| formula | symmetry | system | lab value | method | remark | result |
|---|---|---|---|---|---|---|
| CoAl (cobalt aluminide) | P2₁3 | (111) biaxial strain, ε = +3.6% | unstrained CoAl (Pm-3m): band gap = 0 eV (metallic, no gap) | DFT (PBEsol) | - | calculated band gap 0.00 eV |
| Tl₃ClBr₂ | P-6m2 | (0001) biaxial strain, ε = -2.4% | - | DFT (PBEsol) | - | hole mass (harmonic mean over directions) 0.407 m_e |
| wurtzite InAs | P63mc | - | InAs (wurtzite, P63mc): band gap = 0.48 eV (nanostructure, 10 K, polarized photocurrent spectroscopy) | HSE06 hybrid DFT | - | calculated smallest direct gap 0.246 eV |
| ZrS₃ (zirconium trisulfide) | P2₁/m | - | optical gap = 2.2 eV (ZrSe3 type, optical absorption) | rSCAN | - | calculated band gap 1.46 eV |
| BN (boron nitride) | P-6m2 | - | BN (hexagonal (layered), P63/mmc): smallest direct gap = 6.42 eV (film, 300 K, photocurrent excitation spectroscopy) | GW (G0W0 from PBE) | - | calculated smallest direct gap 6.119 eV |
| spinel CdY2Se4 | Fd-3m | +0.75% shear strain between [110] and [001] | - | GLLB-SC | - | hole mass (harmonic mean over directions) 0.453 m_e |
| CoNiSi₄ | P4/mmm | +1.5% [100] uniaxial strain | - | GFN1-xTB (tight binding) | - | volume 14.2 Å³/atom |
| HfNb₂VO₈ | Cmmm | +0.8% [001] uniaxial strain | - | DFT (PBEsol) | - | volume 11.4 Å³/atom |
| BiSb (bismuth antimonide) | P2₁/m | -3% [001] uniaxial strain | - | DFT (PBE) | - | longest distance from Bi to its first shell of neighbours 3.515 Å; mean transverse strain 0.529 % |
| ordered PbZr₀.₅Ti₀.₅O₃ | P4mm | - | - | DFT (PBE) | without LO-TO splitting | highest zone-center phonon 741 cm-1 |
| HfSnS4 | Imma | - | - | PBE+rVV10L | - | electron effective mass 0.18 m_e |
| 21R-silicon carbide | - | - | - | GFN1-xTB (tight binding) | - | energy relative to the P63mc (form 1) structure 1.52 meV/atom |
| ZnSnN₂ (zinc tin nitride) | R3m | - | - | DFT (PBEsol) | - | volume 13.5 Å³/atom |
| Ba₂BiNbO₆ | P4/mmm | - | - | MACE-MPA-0 (machine-learned potential) | - | elastic constant C44 30.89 GPa; Poisson's ratio (Hill average) 0.297; longitudinal speed of sound in a polycrystal 5.021 km/s; transverse speed of sound in a polycrystal 2.697 km/s; elastic Debye temperature 353.1 K |
| GaAlNAs | P3m1 | - | - | DFT (PBEsol) | - | density of states within about 0.2 eV of the Fermi level 0.150 states/eV per atom |
| ordered Sn₀.₅Ge₀.₅O₂ | P2₁/c | (001) biaxial strain, ε = +0.8% | - | rigid-ion Morse (force field) | - | lowest optical phonon at the zone centre (negative if imaginary) 82.55 cm⁻¹ |
| AlB2N3 | Imm2 | +0.75% shear strain between [010] and [001] | - | HSE06@PBE | - | calculated band gap 4.44 eV |
| Ga₄Al₄N₇P | Cm | (010) biaxial strain, ε = -1.2% | - | DFT (PBEsol) | - | longest distance from Ga to its first shell of neighbours 2.175 Å; strain normal to the (010) plane 0.835 % |
| BaPbSn₂O₆ | Pmm2 | - | - | PBE+D3(BJ) | - | calculated band gap 0.43 eV |
| ordered Sn₀.₁₂₅Ge₀.₇₅Si₀.₁₂₅ | R3m | - | - | WC | - | density of states within about 0.2 eV of the Fermi level 0.031 states/eV per atom |
| RuIrGeSi | P21 | - | - | WC | doubtful: it includes the strain energy of another functional's geometry | formation energy -0.40 eV/atom |
| Dy2Ti3Ni7 | P-3m1 | - | - | DFT (PBE) | - | lattice constant a 5.035 Å; lattice constant c 7.992 Å |
| Na2Pt | P63/mmc | - | - | DFT (PBEsol) | - | mean distance to the nearest neighbour 2.876 Å; lattice constant a 4.874 Å; lattice constant c 6.000 Å; mean distance from the Na site to its first shell of neighbours 3.100 Å |
| Sr₂NbTiO₆ | P4/mmm | - | - | MACE-MPA-0 (machine-learned potential) | - | volume 13.0 Å³/atom |
| ordered YSc₁.₅In₀.₅N₃ | Cm | (001) biaxial strain, ε = -1.2% | - | DFT (PBE) | - | volume 12.7 Å³/atom |
| HfTiV2O8 | C222 | on the lattice of HfTiZr2O8 | - | vdW-DF-cx | - | largest spin moment on one atom 1.046 μB |
| ordered AcZn₀.₅Hg₀.₅ | Fm-3m | - | - | DFT (PBEsol) | - | Poisson's ratio (Hill average) 0.305; longitudinal speed of sound in a polycrystal 2.817 km/s; transverse speed of sound in a polycrystal 1.492 km/s; elastic Debye temperature 159.9 K |
| W₂MoS₆ | - | freestanding sheet, uniaxial strain of +2.4% parallel to the shortest primitive vector | - | DFT (PBEsol) | - | transverse strain in the plane -0.532 % |
| ordered Ga₀.₅Al₀.₅As₀.₅Sb₀.₅ | P3m1 | +3.6% [1-100]/[0001] shear strain | - | DFT (PBEsol) | - | mean distance to the nearest neighbour 2.518 Å; shortest distance from Sb to its first shell of neighbours 2.601 Å; longest distance from Sb to its first shell of neighbours 2.647 Å |
| CaZrRh6Si4 | P6/mmm | - | - | MACE-MPA-0 (machine-learned potential) | - | formation energy -0.86 eV/atom |
| ScPb₂TaO₆ | Amm2 | (001) biaxial strain, ε = +2% | unstrained ScPb2TaO6 (Fm-3m): highest zone-centre phonon = 830 cm⁻¹ (Raman scattering) | DFT (PBE) | without LO-TO splitting | highest zone-center phonon 676 cm-1 |
| ordered Sn₀.₅Si₀.₅O₂ | P2 | (001) biaxial strain, ε = -1% | - | PET-MAD-S 1.6+D3(BJ) (machine-learned potential) | - | energy relative to the unstrained cell 0.428 meV/atom; mean in-plane stress, positive in tension -0.486 GPa |